Computed values

* 1T-ZrTe2 (P-3m1): r2SCAN+D4 average volume per atom 32 Å3/atom
* FNSr₂ (I4₁/amd): DFT-r2SCAN average volume per atom 19 Å3/atom
* BaOSiSr₂ (Imma): DFT-r2SCAN average volume per atom 28 Å3/atom
* SrMg2As2 (P-3m1): r2SCAN+rVV10 average volume per atom 25 Å3/atom
* Li₁₀O₁₅Si₃Ti₂ (Cmc2₁): DFT-r2SCAN average volume per atom 10 Å3/atom
* AuNa (R3̄m): DFT-r2SCAN average volume per atom 21 Å3/atom
* F₆O₁₁Tc₄ (P1̄): DFT-r2SCAN average volume per atom 14 Å3/atom
* Al₂CsFe (P4/nmm): DFT-PBEsol average volume per atom 28 Å3/atom
* F₃HOSi (C222₁): r2SCAN+rVV10 average volume per atom 9 Å3/atom
* Be₃Ir (P6₃/mmc): DFT-r2SCAN average volume per atom 10 Å3/atom
* PS₃Y₃ (Pm3̄m): DFT-r2SCAN average volume per atom 24 Å3/atom
* Hg2Sb2HBr (R3m): r2SCAN+rVV10 average volume per atom 32 Å3/atom
* ClMgRuY₂ (P4/nmm): r2SCAN+rVV10 average volume per atom 23 Å3/atom
* PdGa (Pm-3m): DFT-r2SCAN average volume per atom 15 Å3/atom [experiment: PdGa (P213): volume 14.68 Å³/atom (295 K, diffraction)]
* LaHSe (P63/mmc): DFT-r2SCAN average volume per atom 20 Å3/atom
* BaCd₄Mg₂ (I4/mmm): r2SCAN+rVV10 average volume per atom 25 Å3/atom